## rhombohedral Ca-Sr compound CaSr4 (R-3m)
GGA-PBEsol results
elastic stiffness coefficient c33: 34.96 GPa
elastic stiffness coefficient c44: 6.54 GPa
isotropically averaged Drude plasma energy: 2.158 eV
basal-plane Drude plasma energy ħω_p: 2.073 eV
Drude plasma frequency for light polarized along c: 2.318 eV
orientationally averaged ρλ figure of merit: 33.75 10⁻¹⁶ Ω m²

## trigonal RbPtO6I (P312)
GGA-PBEsol results
elastic stiffness coefficient c33: 51.01 GPa
elastic stiffness coefficient c44: 13.48 GPa
Poisson's ratio from the Hill-averaged bulk and shear moduli: 0.304
aggregate compressional wave velocity V_P: 4.000 km s⁻¹
polycrystalline transverse sound velocity: 2.121 km s⁻¹
Debye characteristic temperature from elastic data: 277.0 K

## tetragonal Sr4Ir4AlCdSi2 (I4mm)
GGA-PBEsol results
elastic stiffness coefficient c33: 46.47 GPa
elastic stiffness coefficient c44: 26.86 GPa
Poisson's ratio from the Hill-averaged bulk and shear moduli: 0.208
aggregate compressional wave velocity V_P: 3.526 km s⁻¹
polycrystalline transverse sound velocity: 2.142 km s⁻¹
Debye characteristic temperature from elastic data: 246.5 K

## rhombohedral barium silver phosphide Ba2AgP (R3m)
GGA-PBEsol results
elastic stiffness coefficient c33: 35.99 GPa
elastic stiffness coefficient c44: 14.47 GPa
Poisson's ratio from the Hill-averaged bulk and shear moduli: 0.290
aggregate compressional wave velocity V_P: 2.899 km s⁻¹
polycrystalline transverse sound velocity: 1.577 km s⁻¹
Debye characteristic temperature from elastic data: 158.1 K

## trigonal sodium thorium bromide Na2ThBr6 (P-31m)
BEEF-vdW results
elastic stiffness coefficient c33: 13.93 GPa
elastic stiffness coefficient c44: 2.58 GPa
Poisson's ratio from the Hill-averaged bulk and shear moduli: 0.285

## SrBe2N2 (I4/mcm)
r²SCAN results
elastic stiffness coefficient c33: 136.3 GPa
elastic stiffness coefficient c44: 49.45 GPa
Poisson's ratio from the Hill-averaged bulk and shear moduli: 0.225
aggregate compressional wave velocity V_P: 7.573 km s⁻¹
polycrystalline transverse sound velocity: 4.513 km s⁻¹
Debye characteristic temperature from elastic data: 651.8 K

## tetragonal Zr-W-Mo compound ZrW2Mo5 (I4/mmm)
GGA-PBEsol results
elastic stiffness coefficient c33: 443.3 GPa
elastic stiffness coefficient c44: 94.22 GPa
Poisson's ratio from the Hill-averaged bulk and shear moduli: 0.311
aggregate compressional wave velocity V_P: 5.757 km s⁻¹
polycrystalline transverse sound velocity: 3.014 km s⁻¹
Debye characteristic temperature from elastic data: 398.8 K

## tetragonal Pd-Pb compound Pd7Pb (I4/mmm)
GGA-PBEsol results
elastic stiffness coefficient c33: 211.3 GPa
elastic stiffness coefficient c44: 74.88 GPa
Poisson's ratio from the Hill-averaged bulk and shear moduli: 0.382
aggregate compressional wave velocity V_P: 4.355 km s⁻¹
polycrystalline transverse sound velocity: 1.905 km s⁻¹
Debye characteristic temperature from elastic data: 257.1 K

## tetragonal Y-Cu-Zn compound Y4CuZn (P4/mmm)
GGA-PBEsol results
elastic stiffness coefficient c33: 80.41 GPa
elastic stiffness coefficient c44: 35.32 GPa
Poisson's ratio from the Hill-averaged bulk and shear moduli: 0.272
aggregate compressional wave velocity V_P: 4.142 km s⁻¹
polycrystalline transverse sound velocity: 2.318 km s⁻¹
Debye characteristic temperature from elastic data: 264.3 K

## rhombohedral Cd2Be4S5Se (R3m)
PBE0 results
elastic stiffness coefficient c33: 187.3 GPa
elastic stiffness coefficient c44: 31.95 GPa
Poisson's ratio from the Hill-averaged bulk and shear moduli: 0.284
aggregate compressional wave velocity V_P: 5.762 km s⁻¹
polycrystalline transverse sound velocity: 3.164 km s⁻¹
Debye characteristic temperature from elastic data: 399.8 K

## trigonal NbTaS3Se (P3m1)
rVV10 results
elastic stiffness coefficient c33: 54.42 GPa
elastic stiffness coefficient c44: 14.53 GPa
Poisson's ratio from the Hill-averaged bulk and shear moduli: 0.239

## tetragonal lanthanum magnesium oxide La2MgO2 (I4/mmm)
GGA-PBEsol results
elastic stiffness coefficient c33: 37.55 GPa
elastic stiffness coefficient c44: 16.75 GPa
isotropically averaged Drude plasma energy: 3.227 eV
basal-plane Drude plasma energy ħω_p: 3.587 eV
Drude plasma frequency for light polarized along c: 2.346 eV
orientationally averaged ρλ figure of merit: 17.80 10⁻¹⁶ Ω m²

## Ti4WRu3 (P4/mmm)
GGA-PBEsol results
elastic stiffness coefficient c33: 385.4 GPa
elastic stiffness coefficient c44: 91.94 GPa
Poisson's ratio from the Hill-averaged bulk and shear moduli: 0.304
aggregate compressional wave velocity V_P: 6.103 km s⁻¹
polycrystalline transverse sound velocity: 3.237 km s⁻¹
Debye characteristic temperature from elastic data: 441.8 K

## LaRhAl4Si2 (P4/mmm)
GGA-PBEsol results
elastic stiffness coefficient c33: 181.2 GPa
elastic stiffness coefficient c44: 68.31 GPa
Poisson's ratio from the Hill-averaged bulk and shear moduli: 0.284
aggregate compressional wave velocity V_P: 6.161 km s⁻¹
polycrystalline transverse sound velocity: 3.385 km s⁻¹
Debye characteristic temperature from elastic data: 429.8 K
experiment: Debye temperature 414 K (tetragonal, isostructural to EuRhAl4Si2, single crystal, calorimetric, heat capacity)

## Al2TeSe4 (I4/m)
GGA-PBEsol results
elastic stiffness coefficient c33: 89.17 GPa
elastic stiffness coefficient c44: 19.70 GPa
maximum phonon frequency at Γ (simulation cell): 403.2 cm-1
energy relative to the composition-weighted average of Al2Se5 and Al2Te5 in their I4/m forms: -90.22 meV/atom
Poisson's ratio from the Hill-averaged bulk and shear moduli: 0.149
aggregate compressional wave velocity V_P: 3.368 km s⁻¹

## hexagonal Ni-Al-Bi compound Ni3Al2Bi (P-6m2)
HSE06 results
elastic stiffness coefficient c33: 266.5 GPa
elastic stiffness coefficient c44: 40.61 GPa
Poisson's ratio from the Hill-averaged bulk and shear moduli: 0.321
aggregate compressional wave velocity V_P: 5.035 km s⁻¹
polycrystalline transverse sound velocity: 2.584 km s⁻¹
Debye characteristic temperature from elastic data: 345.7 K